Calculated properties

compound, space group, system, expt., method, remark, cell volume per atom [Å³ per atom]
ZnCd₂Te₃, Imm2, "(010) biaxial strain, ε = -3%", -, PET-MAD-S 1.6 (machine-learned potential), -, 31.7
LiNa₂ClBr₂, P3m1, "(0001) biaxial strain, ε = -1%", -, GGA-PBE, -, 23.5
Sc₂GeSiO₇, Cm, -, -, rigid-ion Morse (force field), -, 12.1
MnLiAgS₂, I4̄m2, -, -, SevenNet-0 (machine-learned potential), not the ground state, 18.3
B1 PbS, -, "(001) biaxial strain, ε = +2.25%", "unstrained PbS (Fm-3m): volume = 25.98 Å³/atom (200 K, diffraction)", GGA-PBE, -, 28.1
ordered Ga₀.₈₇₅In₀.₁₂₅As, Pm, -, -, MACE-MPA-0 (machine-learned potential), -, 24.5
ordered In₀.₇₅Al₀.₂₅As, Cm, -, -, GGA-PBEsol, -, 26.7
SbNbCl₈, C2/m, 2 GPa, -, vdW-DF-cx, -, 24.5